Simulation summary

Q: What does DFT (PBEsol) give for GeSn2N4 in P21/m (-1% uniaxial strain along [001])?
A: The lattice parameter a is 8.532 Å, the lattice constant b is 3.313 Å, the c lattice constant is 8.520 Å, the mass density is 5.751 g/cc, the mean NN distance is 1.921 Å and the shortest bond length from N to its first coordination sphere is 1.829 Å.

Q: What does DFT (PBEsol) give for PtPdNi₂Ge₄ in Pm (-2.4% biaxial strain in the (001) plane)?
A: The lattice parameter a is 5.408 Å, the lattice constant b is 3.438 Å, the c lattice constant is 6.127 Å, the mass density is 10.34 g/cc, the mean NN distance is 2.378 Å and the shortest bond length from Ge to its first coordination sphere is 2.354 Å.

Task: estimate the DFT (PBEsol) result for Hf₂ZrNbO₈ in Pmm2.
Answer: lattice parameter a 3.561 Å, lattice constant b 3.561 Å, c lattice constant 10.19 Å, mass density 8.598 g/cc and mean NN distance 2.063 Å

Task: estimate the PBE+U result for CdCrV₃O₁₀ in C2/m.
Answer: lattice parameter a 20.96 Å, lattice constant b 3.732 Å, c lattice constant 12.06 Å and lattice angle β of the conventional cell 99.90 degrees

Q: What does DFT (PBEsol) give for Ti₆CN₅ in P2/m (+0.8% biaxial strain in the (001) plane)?
A: The lattice parameter a is 5.215 Å, the lattice constant b is 3.006 Å, the c lattice constant is 7.274 Å, the mass density is 5.378 g/cc, the mean NN distance is 2.110 Å and the shortest bond length from N to its first coordination sphere is 2.106 Å.

Task: estimate the DFT (PBEsol) result for Rb2Ca2AsSb in P4mm (+1% biaxial strain in the (001) plane).
Answer: lattice parameter a 5.266 Å, c lattice constant 8.086 Å, mass density 3.317 g/cc, mean NN distance 3.200 Å, shortest bond length from Ca to its first coordination sphere 2.968 Å and maximum first-shell bond length around calcium 3.123 Å

Experimentally, Sc3BIn (Pm-3m) has a = 4.56 Å (diffraction).
Task: estimate the DFT (PBE) result for antiperovskite Sc3BIn in Pm-3m.
Answer: lattice parameter a 4.688 Å, mass density 4.197 g/cc and mean NN distance 2.538 Å

Q: What does DFT (PBEsol) give for SnSi₅Ge₆ in P3m1 (+1.5% biaxial strain in the (0001) plane)?
A: The lattice parameter a is 4.022 Å, the c lattice constant is 19.59 Å, the mass density is 4.205 g/cc, the mean NN distance is 2.429 Å, the shortest bond length from Sn to its first coordination sphere is 2.554 Å and the maximum first-shell bond length around tin is 2.640 Å.

Task: estimate the PBE+D3(BJ) result for Mo₄Se₃ in R-3m.
Answer: lattice parameter a 3.124 Å, c lattice constant 41.71 Å, mass density 8.772 g/cc and mean NN distance 2.521 Å

Task: estimate the DFT (PBEsol) result for Si5GeN8 in Pm (-2.4% biaxial strain in the (100) plane).
Answer: lattice parameter a 7.739 Å, lattice constant b 2.869 Å, c lattice constant 7.516 Å, mass density 3.690 g/cc, mean NN distance 1.726 Å and shortest bond length from Ge to its first coordination sphere 1.775 Å

Task: estimate the DFT (PBEsol) result for Mg3Zn4S3Se4 in Imm2 (-1.5% biaxial strain in the (001) plane).
Answer: lattice parameter a 3.927 Å, lattice constant b 3.927 Å, c lattice constant 40.32 Å, mass density 3.986 g/cc, mean NN distance 2.409 Å and shortest bond length from Mg to its first coordination sphere 2.436 Å

Q: What does DFT (PBEsol) give for AuSn₂Sb₂ in C2/c?
A: The lattice parameter a is 12.00 Å, the lattice constant b is 6.421 Å, the c lattice constant is 6.623 Å, the mass density is 8.969 g/cc, the mean NN distance is 2.844 Å and the lattice angle β of the conventional cell is 100.4 degrees.

Q: What does DFT (PBE) give for Ba₂ScTe₃F in I4mm (at 3 GPa)?
A: The lattice parameter a is 5.550 Å, the c lattice constant is 15.14 Å, the mass density is 5.139 g/cc, the mean NN distance is 2.641 Å and the average distance from the Ba site to the atoms in its nearest-neighbour shell is 3.191 Å.

Task: estimate the DFT (PBEsol) result for Ti₂CN in R-3m (-1.6% uniaxial strain along [0001]).
Answer: lattice parameter a 3.018 Å, c lattice constant 28.99 Å, mass density 5.305 g/cc, mean NN distance 2.108 Å, shortest bond length from Ti to its first coordination sphere 2.102 Å and maximum first-shell bond length around titanium 2.138 Å

Experimentally, unstrained LaCo5 (CaCu5 type, P6/mmm) has a density of 7.983 g/cm³ (X-ray density). Experimentally, unstrained LaCo5 (P6/mmm) has a = 5.105, c = 3.966 Å.
Q: What does DFT (PBEsol) give for CaCu5-type LaCo₅ in P6/mmm (-1.2% biaxial strain in the (11-20) plane)?
A: The lattice parameter a is 4.904 Å, the c lattice constant is 3.878 Å, the mass density is 8.791 g/cc, the mean NN distance is 2.469 Å, the shortest bond length from Co to its first coordination sphere is 2.378 Å and the maximum first-shell bond length around cobalt is 2.505 Å.

Task: estimate the DFT (PBE) result for rhombohedral double perovskite Ba₂BiTaO₆ (-3% biaxial strain in the (0001) plane).
Answer: lattice parameter a 5.969 Å, c lattice constant 15.41 Å, mass density 7.969 g/cc, mean NN distance 2.175 Å, shortest bond length from Ba to its first coordination sphere 2.711 Å and maximum first-shell bond length around barium 2.711 Å